Simulation summary

formula & symmetry & system & functional & remark & result & experiment \\
\hline
NiSeO4 & Cmcm & - & Boltzmann equation in the hybrid HSE06 & - & share of the lattice thermal conductivity that is tunnelling between modes at 300 K by the Boltzmann equation in HSE06 3.00 %; mean width of the phonons, as a share of their frequency, at 300 K by the Boltzmann equation in HSE06 1.90 % & - \\
orthorhombic barium oxide (BaO3) & Aea2 & - & G0W0 with the Bethe-Salpeter equation (from r2SCAN) & - & calculated optical gap by G0W0 and the Bethe-Salpeter equation 3.87 eV; energy of the lowest direct exciton by G0W0 and the Bethe-Salpeter equation 3.87 eV; calculated binding energy of the exciton that the optical gap counts 1.85 eV & - \\
monoclinic copper manganese oxide (CuMnO2) & C2/m & - & HSE06 hybrid DFT & - & calculated least direct gap 2.49 eV & - \\
tetragonal neodymium nickel antimonide (Nd2NiSb4) & P-4m2 & - & r2SCAN meta-GGA & 4f moments left out & net moment 0.00 μB/atom & - \\
ZnO & F-43m & - & r2SCAN+rVV10 & - & net moment 0.00 μB/atom & ZnO (P63mc): saturation moment per atom = 0.0045 μB (298 K, defect-induced magnetism, 480 nm thick film, maximum versus thickness; bulk is diamagnetic, SQUID magnetometry) \\
orthorhombic tungsten molybdenum nickel boride (WMo2NiB3) & Cmcm & - & Meep, on r2SCAN & - & contrast of the mask's dense lines 94.6 %; mask's difference in best focus between two pitches 6.3 nm & - \\
Ti4TaOs & P3m1 & - & r2SCAN meta-GGA & - & density 9.60 g/cm³; energy above competing phases 72 meV/atom; cohesive energy 6.03 eV/atom; states at Fermi level 0.81 per eV per atom & - \\
orthorhombic ruthenium iridium oxide (RuIrO4) & Cmmm & - & Meep, on r2SCAN & - & wire-grid extinction ratio at 365 nm 14.2 dB; wire-grid transmittance at 365 nm 73 % & - \\
NdMgCu4 & F-43m & - & r2SCAN meta-GGA & - & volume 16.0 Å³/atom & - \\
Cd2OTe & I-42d & - & Boltzmann equation in r2SCAN & without scattering by electrons & ratio of the best direction's lattice thermal conductivity to the worst's at 300 K by the Boltzmann equation in r2SCAN 1.04; lattice thermal conductivity in its worst direction at 300 K by the Boltzmann equation in r2SCAN 2.34 W/(m K); mean lattice thermal conductivity in r2SCAN at 300 K 2.4 W/(m K) & - \\
rhombohedral hafnium titanium nitride (HfTiN2) & R-3m & - & r2SCAN meta-GGA & - & ratio of the second-greatest to the greatest of the three principal plasma energies 1; share of sunlight that a flat surface absorbs 21 %; transmittance of daylight through a film 10 nm thick 62 %; plasmonic quality −ε1/ε2 at 633 nm 3.09; reflectance at 633 nm 85 %; contrast of the reflectance between polarisations at 633 nm 3 points & - \\
rutile GeO2 & P42/mnm & - & Boltzmann equation in r2SCAN & - & share of the lattice thermal conductivity that is tunnelling between modes at 300 K by the Boltzmann equation in r2SCAN 1.00 %; ratio of the best direction's lattice thermal conductivity to the worst's at 300 K by the Boltzmann equation in r2SCAN 1.60; lattice thermal conductivity in its worst direction at 300 K by the Boltzmann equation in r2SCAN 39.01 W/(m K); mean width of the phonons, as a share of their frequency, at 300 K by the Boltzmann equation in r2SCAN 0.90 %; mean lattice thermal conductivity in r2SCAN at 300 K 46.76 W/(m K) & GeO2 (P42/mnm): thermal conductivity = 52.9 W/(m K) (film, 1100 nm, along c, 300 K, time-domain thermoreflectance) \\
CsLuS2 & P63/mmc & - & r2SCAN meta-GGA & - & bulk modulus 47 GPa & - \\
wurtzite-derived MoZn3N4 & - & - & r2SCANh & - & calculated least direct gap 3.49 eV; density 5.99 g/cm³; energy above competing phases -127 meV/atom & - \\
monoclinic Ga2Si2O7 & P21/c & - & r2SCAN meta-GGA & - & lattice thermal conductivity in its best direction at 300 K by the Boltzmann equation in r2SCAN 11.51 W/(m K); rise in the lattice thermal conductivity in r2SCAN at 300 K with one isotope of each element 0.53 % & - \\
orthorhombic titanium vanadium carbide (TiV2C) & Cmcm & - & GGA-PBEsol & - & net moment 0.00 μB/atom & - \\
monoclinic Ca2GeV2O8 & C2/m & - & r2SCAN+U & - & density 4.13 g/cm³; energy above competing phases 48 meV/atom & - \\
trigonal InSb2Te & P-3m1 & - & DFT-LDA & - & bulk modulus 33 GPa & - \\
tetragonal Cs4TeO5 & I4 & - & r2SCAN meta-GGA & - & net moment 0.00 μB/atom & - \\
orthorhombic Ba2PtAl intermetallic & Amm2 & spin-orbit: if heavy & Eliashberg theory (on r2SCAN's linear response, with PBEsol's spin-orbit correction) & - & superconducting temperature by isotropic Eliashberg theory in r2SCAN, with any correction for spin-orbit coupling 1.8 K; superconducting temperature by anisotropic Eliashberg theory in r2SCAN, with any correction for spin-orbit coupling 1.9 K; electron-phonon coupling λ in r2SCAN, with any correction for spin-orbit coupling 0.70; logarithmic mean energy of the phonons that couple in r2SCAN, with any correction for spin-orbit coupling 6.5 meV; Sommerfeld coefficient γ in r2SCAN, with any correction for spin-orbit coupling 13.37 mJ/(mol K²); London penetration depth without defects in r2SCAN, with any correction for spin-orbit coupling 84 nm & - \\
trigonal rubidium thallium beryllium fluoride (Rb3TlBe2F8) & P-3m1 & - & r2SCAN0 & - & volume 17.7 Å³/atom & - \\
tetragonal Sc4CdZn3 intermetallic & P4/mmm & - & r2SCAN meta-GGA & - & density 5.25 g/cm³; energy above competing phases 1 meV/atom; states at Fermi level 0.75 per eV per atom & - \\
monoclinic zirconium titanium nitride (ZrTi5N4) & C2/m & - & r2SCAN, quasi-harmonic to first order & - & mean linear thermal expansion at 300 K by r2SCAN 6.2 10⁻⁶/K; mean linear thermal expansion from 300 to 1000 K by r2SCAN 7.56 10⁻⁶/K; mean Grüneisen parameter at 300 K by r2SCAN 1.40; thermal pressure coefficient at 300 K by r2SCAN 3.84 MPa/K & - \\
MnFeSi2 & P21 & - & r2SCAN+DMFT at 600 K with a fixed double counting, paramagnetic, from the conductivity under 0.5 eV & - & plasma energy of the conductivity under 0.5 eV by DMFT 2.70 eV & - \\